Computed values

| Crystal | Space group | System | Method | Remark | Result | measured |
|---|---|---|---|---|---|---|
| Ge2Sc2Te5 | No. 164 | - | LDA | - | calculated largest gap near EF 0.608 eV; calculated energy gap between occupied and unoccupied states 0.608 eV | - |
| orthorhombic perovskite BaTiO3 | - | - | PBEsol | - | lattice parameter a 3.956 angstrom; lattice parameter b 5.674 angstrom; c-axis length 5.696 angstrom | a = 3.99, b = 5.669, c = 5.682 Å (diffraction, on the paper's own axes) |
| AlB2-type ZrB2(11-20) slab | No. 191 | 7.8 Å film | LDA | - | surface formation energy 3.99 J/m^2 | - |
| YB6 | Pm-3m | (111) surface, 11.7 Å film | r2SCAN | - | surface formation energy 1.42 J/m^2 | - |
| 211 MAX phase Zr2AlC | - | neutral V_C defect, 32-atom cell, from the pure elements | PET-OMat-S (machine-learned potential) | - | energy of formation 2.92 eV | - |
| LiTlGe | P63mc | Sn substituting for Tl, 25% Sn | SCAN | - | N(E) within ~0.4 eV of EF 0.269 states/eV per atom | - |
| MoSiC2(11-20) slab | No. 160 | 9.3 Å film | PBE | - | work function Φ 4.57 eV | - |
| C54-TiSi2(100) slab | - | 6.0 Å film | PBEsol | - | surface formation energy 2.40 J/m^2 | - |
| Cd2GaTaP4 | Pmm2 | Ge substituting for Ga, 1 in 4 | PBEsol | - | lattice parameter a 3.927 angstrom; lattice parameter b 8.009 angstrom; c-axis length 5.828 angstrom; mean dopant–neighbour distance over the 4 closest atoms 2.370 angstrom; relative variation of the volume per atom -0.143 % | - |
| Ti2MnFe | P4/mmm | Au substituting for Fe, under +1.5% of biaxial strain in the (001) plane, 1 in 8 | PBE | - | lattice parameter a 3.012 angstrom; c-axis length 5.949 angstrom; mean dopant–neighbour distance over the 8 closest atoms 2.705 angstrom; relative variation of the volume per atom 0.867 % | - |
| In2Si2O7(110) slab | No. 12 | 5.1 Å film | LDA | - | valence band maximum below the vacuum level 7.59 eV | - |
| Fe2AsCl | P4mm | sheet, 3 layers | rev-vdW-DF2 | - | net magnetic moment μ 1.15 Bohr magnetons per atom | - |
| GeSb2Te4 | No. 160 | P_Te defect (next to 3 Sb), 1 in 16 | r2SCAN | - | lattice parameter a 4.213 angstrom; c-axis length 42.69 angstrom; mean dopant–neighbour distance over the 3 closest atoms 2.636 angstrom; relative variation of the volume per atom -3.355 % | - |
| In2AlP3 | No. 156 | neutral Ar_i defect, 24-atom cell | r2SCAN | - | maximum atomic displacement in the host lattice 1.516 angstrom | - |
| TiSnSe4 | No. 12 | freestanding sheet, 2 layers | PBE+D3(BJ) | - | work function Φ 5.75 eV | - |
| Al4P3As(11-20) slab | No. 160 | 7.9 Å film | PBE | - | surface formation energy 0.81 J/m^2 | - |
| WMoTe4 | Pmma | sheet, 1 layer | rev-vdW-DF2 | - | electron affinity 3.89 eV | - |
| FeCo2(0001) slab | No. 164 | 6.2 Å film | PBEsol | - | N(E) within ~0.2 eV of EF 1.125 states/eV per atom; spin polarization near the Fermi level -72.37 %; largest local spin magnetic moment μ_spin 2.607 μB | - |
| Pt4TeS3Se4 | - | sheet | PBEsol | doubtful | valence band maximum below the vacuum level 5.76 eV | - |
| SiGeN2O | P21 | - | SevenNet-0 (machine-learned potential) | - | volume per atom 13.2 Å^3/atom | - |
| GeSiO4 | No. 20 | - | RPBE | - | calculated smallest valence-to-conduction band gap at the same k-point 4.362 eV | - |
| 4H-SnS2 | - | freestanding sheet, 2 layers | PBE+D3 | - | calculated Eg 1.44 eV | bulk SnS2 (4-layer polytype, P63mc): band gap = 2.22 eV (optical absorption) |
| α-Si3N4 | - | C_N defect (site 4 of 4), 1 in 16 | rev-vdW-DF2 | - | largest local spin magnetic moment μ_spin 0.356 μB | - |
| Mg6ZnCdS8 | No. 2 | - | MACE-MPA-0 (machine-learned potential) | - | bulk modulus K 71 GPa | - |
| HfZr2Ti3N6 | No. 8 | S_N defect (next to 1 Hf, 3 Ti and 2 Zr), 8.33% S | r2SCAN | - | N(E) within ~0.4 eV of EF 0.366 states/eV per atom | - |
| Ta2SiGe | No. 44 | - | r2SCAN+SOC | - | N(E) within ~0.4 eV of EF 0.370 states/eV per atom | - |
| LuHf2Zr(11-20) slab | No. 187 | 6.4 Å film | PBEsol | - | surface formation energy 1.72 J/m^2 | - |
| Li4NH(001) slab | No. 88 | 9.8 Å film | LDA | - | electron affinity 1.65 eV | - |
| ZnSiN2 | R3m | (11-20) surface, 9.2 Å film | PBE | - | valence band maximum below the vacuum level 5.41 eV | - |
| Si2As2O | Cmc21 | - | PBE | doubtful: it includes the strain energy of another functional's geometry | formation energy -0.65 eV per atom | - |
| RuCuAl4 | I422 | Zn substituting for Cu, 1 in 4 | TPSS | doubtful: it includes the strain energy of another functional's geometry | energy of substitution 0.37 eV | - |
| MoSeTe | No. 156 | freestanding sheet, 1 layer | HSE06@PBE | - | calculated Eg 1.84 eV | - |